First-principles data

Q: What does revPBE+D3 give for pyromorphite (lead chlorophosphate)?
A: The mean atomic volume is 15.3 Å³/atom.
Experiment gives it a volume of 15.14 Å³/atom (diffraction).

Task: estimate the revPBE result for potassium lutetium tungstate (space group C2/c).
Answer: mean atomic volume 13.8 Å³/atom
Experiment gives it a volume of 12.85 Å³/atom (293 K, diffraction).

Q: What does vdW-DF-cx give for KGaSnSe₄ (space group I222)?
A: The computed band gap Eg is 1.49 eV.
In the lab, KGaSnSe4 (β, monoclinic) shows a band gap of 1.73 eV (composition K0.996Ga1.038Sn0.963Se4).

Task: estimate the AM05 result for defect stannite HgIn₂Te₄.
Answer: bulk modulus K 23 GPa
When it is measured, the bulk modulus is 29.9 GPa (defect stannite, single crystal, 77 K, ultrasonic).